| crystal | space group | system | experimental value | method | remark | result |
|---|---|---|---|---|---|---|
| C14 Laves phase TiCr2 | - | biaxially strained by -3% in the (0001) plane, cell otherwise fixed | - | WC | - | average DOS within approximately ±0.4 eV of the Fermi level 0.751 states/eV per atom |
| TiCl2 | Fmm2 | - | - | r²SCAN+rVV10 | - | volume 19.2 A^3/atom |
| BaLaFeO4 | I4mm | - | - | r²SCAN | - | unit-cell parameter a 3.912 Å; unit-cell parameter c 13.47 Å; density 6.382 g cm⁻³; ⟨d_NN⟩ 2.136 Å |
| C12H6N2O2S | P21/c | - | volume = 10.99 Å³/atom (120 K, diffraction) | HSE06+D3 | - | volume 11.1 A^3/atom |
| Mo2WMn6Si3 | C2/m | - | - | AM05 | doubtful: it includes the strain energy of another functional's geometry | E_form -0.35 eV/atom |
| Ta8Mg | I4/mmm | - | - | r²SCAN | - | average DOS within approximately ±0.2 eV of the Fermi level 0.979 states/eV per atom |
| RbCrTeO6 | P312 | at 5 GPa | - | GGA-PBEsol | - | unit-cell parameter a 5.082 Å; unit-cell parameter c 5.717 Å; density 4.689 g cm⁻³; ⟨d_NN⟩ 1.956 Å; distance from tellurium to the closest atom in its first coordination shell 1.939 Å; first-shell Te bond distance (max.) 1.939 Å |
| NpBi | Fm-3m | - | - | r²SCAN | - | E_form -0.52 eV/atom |
| Sr2YO3F | P4/nmm | - | - | optPBE-vdW | - | hole effective mass m_h* harmonically averaged over directions 1.155 m_0 |
| Cu2CdSiS2Se2 | C2 | - | - | PBEsol+D3(BJ) | - | effective mass of electrons 0.11 m_0 |
| K2CdH4 | I4/mmm | fixed K2MgH4 cell | - | GGA-PBEsol | - | lowest q = 0 optical phonon frequency ν_opt (minus sign if imaginary) 115.2 cm⁻¹; orientationally averaged electronic relative permittivity ε_r,∞ 4.694; mean long-wavelength refractive index 2.167; birefringence n_∥ − n_⊥ relative to the optic axis -0.181 |
| AlB2-type CrB2 | P6/mmm | (0001)-plane biaxial strain: -1% | - | HSE | - | magnetic moment 0.77 μ_B/atom |
| PbO | Fm-3m | fixed BaO cell | - | PET-OMat-S (machine-learned potential) | - | Hill-averaged shear modulus G_H 17.63 GPa; Young's modulus (Voigt–Reuss–Hill average) 45.39 GPa; single-crystal elastic constant C11 44.62 GPa; single-crystal elastic constant C12 31.00 GPa; single-crystal elastic constant C44 32.63 GPa; Poisson's ratio (Voigt–Reuss–Hill average) 0.287 |
| Cs2NaNbOF5 | I4mm | uniaxial strain ∥ [110]: -0.5% | - | GGA-PBEsol | - | calculated energy band gap 0.00 eV |
| 6R-TaSe2 | R3m | +1% strain along the [11-20] axis, no transverse cell relaxation | - | HSE06+D3(BJ) | - | average DOS within approximately ±0.2 eV of the Fermi level 0.440 states/eV per atom; strain-induced change in total energy 1.102 meV/atom; uniaxial tensile stress (negative in compression) 1.803 GPa |
| CoNiSi | Pnma | - | - | GGA-PBEsol | - | volume 10.4 A^3/atom |
| AgCuAl | Imma | - | - | PET-OMAD-S (machine-learned potential) | - | bulk modulus K 111 GPa |
| NaBiZr2O6 | C2/m | - | - | TASK | - | calculated energy band gap 4.60 eV |
| Mg2C3 | Pnnm | - | - | GGA-PBEsol | - | median of the optical transition energies 4.621 eV |
| AuHg4 | I4/m | - | - | SevenNet-l3i5 (machine-learned potential) | - | single-crystal elastic constant C11 20.79 GPa; single-crystal elastic constant C12 19.73 GPa; single-crystal elastic constant C13 3.15 GPa; single-crystal elastic constant C33 13.55 GPa; single-crystal elastic constant C44 -3.85 GPa |
| HfZrNbSb | I4/mmm | - | - | HISS | - | average DOS within approximately ±0.2 eV of the Fermi level 0.425 states/eV per atom |
| wurtzite-derived beta-CuGaO2 | - | -2.4% strain along the [001] axis, no transverse cell relaxation | - | HSE | - | energy at which optical absorption first reaches 10 per micrometre 2.547 eV; spectral reflectance at 589 nm 15.74 %; refractive index at 589 nm 2.248; extinction coefficient k at 589 nm 0.350; refractive index at 193 nm 1.926; extinction coefficient k at 193 nm 0.714 |
| MoPd | Pm-3m | - | - | MS2 | doubtful: it includes the strain energy of another functional's geometry | total energy with respect to the Pmma structure 514.3 meV/atom |
| Ba2SnIn | Cm | - | - | PET-MAD-S 1.6 (machine-learned potential) | - | lowest q = 0 optical phonon frequency ν_opt (minus sign if imaginary) 60.10 cm⁻¹ |